Calculated properties

rhombohedral TaGe2Sb in R3m; r2SCAN; cell volume per atom: 21 A^3/atom
trigonal Cd6S3Se2Te in P31m, -1.5% uniaxial strain parallel to [1-100]; PET-OMAD-S (machine-learned potential); cell volume per atom: 27 A^3/atom
MnS in R-3m; r2SCAN; cell volume per atom: 17 A^3/atom [experimental value: MnS (F-43m): volume = 21.95 Å³/atom (diffraction)]
MgCdTe2 in P3m1; r2SCAN; cell volume per atom: 35 A^3/atom
CoCrO4 in Pnma; PBEsol (remark: doubtful: the cells may be in different spin or electronic states, so their differences needn't come from the stated change); cell volume per atom: 10 A^3/atom [experimental value: CoCrO4 (Cmcm): volume = 11.92 Å³/atom (diffraction)]
monoclinic Si8CGe7 in C2, under biaxial strain of -0.75% in the (001) plane; PBEsol; cell volume per atom: 19 A^3/atom
Zr4C3N in R-3m, +1.6% biaxial strain in the (10-10) plane; LAK; cell volume per atom: 13 A^3/atom
trigonal strontium zirconium tin sulfide (Sr2ZrSnS6) in P-3m1, pressure: 4.5 GPa; PET-OMat-S (machine-learned potential); cell volume per atom: 23 A^3/atom
cubic STO, +1.5% uniaxial strain parallel to [111]; PBEsol; cell volume per atom: 12 A^3/atom [experimental value: unstrained SrTiO3 (Pm-3m): volume = 11.85 Å³/atom (diffraction)]
InAlO3 in R32, -3.6% biaxial strain in the (10-10) plane; MACE-MPA-0+D3(BJ) (machine-learned potential); cell volume per atom: 10 A^3/atom
rutile MoO2 in P42/mnm; PBEsol; cell volume per atom: 11 A^3/atom [experimental value: volume = 11.02 Å³/atom (diffraction)]
tetragonal ScNbO4 (scandium niobate) in P-4m2, pressure: 5 GPa; PET-OMat-S (machine-learned potential); cell volume per atom: 11 A^3/atom
tetragonal sodium scandium telluride (NaScTe2) in I4/mcm; PBEsol; cell volume per atom: 30 A^3/atom
rhombohedral VHfCN in R3m; CHGNet 0.3.0 (machine-learned potential); cell volume per atom: 10 A^3/atom
tetragonal In4SbAs2P in P-42m, under biaxial strain of -2% in the (110) plane; SevenNet-0 (machine-learned potential); cell volume per atom: 30 A^3/atom
WMo2Si6 in C222, -2.4% uniaxial strain along [001]; TPSS; cell volume per atom: 13 A^3/atom
monoclinic Mg3ZnCd2S3Se3 in Cm, -1.5% uniaxial strain parallel to [010]; r2SCAN; cell volume per atom: 25 A^3/atom
monoclinic CdCoAs2O7 in C2/c; PBE+U; cell volume per atom: 16 A^3/atom
tetragonal ordered Sc0.5In0.5N in I41/amd; PBEsol; cell volume per atom: 12 A^3/atom
trigonal Ga2NP in P-3m1; LDA; cell volume per atom: 13 A^3/atom
rhombohedral CSi3 in R3m, under biaxial strain of -1.2% in the (0001) plane; MEAM (force field); cell volume per atom: 15 A^3/atom
orthorhombic CuAsF4 in Cmmm, pressure: 12 GPa; PET-OMat-S (machine-learned potential); cell volume per atom: 12 A^3/atom
trigonal Ga2AlBN4 in P3m1, pressure: 4 GPa; MACE-MPA-0 (machine-learned potential); cell volume per atom: 10 A^3/atom
orthorhombic ordered GaSb0.5As0.5 in Pmm2; PBE; cell volume per atom: 27 A^3/atom
trigonal ordered W0.5Mo0.5N in P3m1, under biaxial strain of +3% in the (10-10) plane; PBE; cell volume per atom: 12 A^3/atom
B2 TiPt in Pm-3m; r2SCAN; cell volume per atom: 16 A^3/atom [experimental value: volume = 16.26 Å³/atom (diffraction)]
Cd4ZnS3Se2 in R3m; Stillinger-Weber (force field); cell volume per atom: 25 A^3/atom
hexagonal molybdenum niobium nitride (MoNb5N6) in P-6m2; PBE; cell volume per atom: 11 A^3/atom
HgCd3S2Te2 in P3m1; PET-OMat-S (machine-learned potential); cell volume per atom: 31 A^3/atom
hexagonal intermetallic Sr4Co9In13 in P-6m2; PBE; cell volume per atom: 21 A^3/atom
MoP in P63/mmc; PBE; cell volume per atom: 15 A^3/atom [experimental value: MoP (P-6m2): volume = 14.35 Å³/atom (diffraction)]
V2TaMoSi4 in Pmm2; r2SCAN; cell volume per atom: 14 A^3/atom